Simulation summary

We ran DFT (r2SCAN) on Ga2BP3 (space group I-4m2, No. 119) (on the lattice of Al2BP3) and found that its average nearest-neighbor distance is 2.209 Å and its mean distance d_avg of the 4 nearest atoms from the Ga site is 2.320 Å.
We ran MACE-MPA-0 (machine-learned potential) on Ag2O3 (space group Fdd2) and found that its volume is 13.4 Å^3/atom. As measured, it has a volume of 12.36 Å³/atom (diffraction).
When Zn3Mg2Se3S2 (space group Cm, No. 8) is calculated with TASK, the harmonic mean of the directional hole effective masses is 0.543 mₑ.
When SrS3 (space group P-421m, No. 113) is calculated with DFT (PBEsol), the lowest optical-branch frequency at the BZ center (negative for an imaginary mode) is 91.52 cm⁻¹, the ⟨ε∞⟩ is 7.115 and the long-wavelength refractive index n∞ averaged over polarisation directions is 2.667.
When AgAu4Ni (space group P4/mmm, No. 123) is calculated with SevenNet-l3i5 (machine-learned potential), the E_f is 0.06 eV atom⁻¹.
We ran PET-OMat-S (machine-learned potential) on Hg2Cd4SSe5 (space group P3m1, No. 156) (remark: without LO-TO splitting) and found that its highest-frequency Γ mode without LO–TO splitting is 238 cm⁻¹.
We ran DFT (r2SCAN) on RuCr4 (space group I4/m, No. 87) (+2% biaxial strain in the (001) plane) and found that its out-of-plane strain ε⊥ for the (001) orientation is -1.481 %.
We ran SevenNet-0 (machine-learned potential) on Ag2GaAlO4 (space group I-4) and found that its E_f is -1.55 eV atom⁻¹.
When GaN (space group R3m) (+1.6% biaxial strain in the (0001) plane) is calculated with DFT (PBEsol), the lowest optical-branch frequency at the BZ center (negative for an imaginary mode) is 87.81 cm⁻¹, the ⟨ε∞⟩ is 6.135 and the long-wavelength refractive index n∞ averaged over polarisation directions is 2.477. In experiments on unstrained GaN (P63mc), the electronic permittivity is 5.3 and the refractive index is 2.6 (at 400 nm).
When Ni2P (space group Fm-3m, No. 225) is calculated with DFT (PBEsol), the D(E) averaged from about 0.2 eV below to about 0.2 eV above EF is 0.808 states/eV per atom, the mean Fermi speed is 4.505 10⁵ m/s, the direction-averaged ωp is 6.744 eV and the bulk resistivity × MFP, directional mean is 5.755 10⁻¹⁶ Ω m².
When AlInPSb (space group Pmc21, No. 26) is calculated with MS1, the volume is 27.3 Å^3/atom.
When InAlAg2 (space group R3m, No. 160) is calculated with PET-MAD-S 1.6 (machine-learned potential), the E_f is 0.04 eV atom⁻¹.
We ran DFT (r2SCAN) on Zr2Pt2GePb (space group R3m) and found that its electron effective mass m* is 0.93 mₑ.
We ran PET-OMAD-S (machine-learned potential) on Sn6GeSi3 (space group R3m, No. 160) (remark: without LO-TO splitting) and found that its highest-frequency Γ mode without LO–TO splitting is 366 cm⁻¹.
When Al2InZr (space group P4/mmm, No. 123) is calculated with PET-OMAD-S (machine-learned potential), the elastic stiffness c44 is 57.44 GPa, the Poisson's ratio (Voigt–Reuss–Hill average) is 0.309, the polycrystalline longitudinal elastic wave velocity vl is 5.089 km s⁻¹, the polycrystalline shear wave velocity is 2.676 km s⁻¹ and the Debye temperature from elastic constants is 337.3 K.
When Ga5P2As3 (space group C2, No. 5) is calculated with SOGGA, the volume is 21.3 Å^3/atom.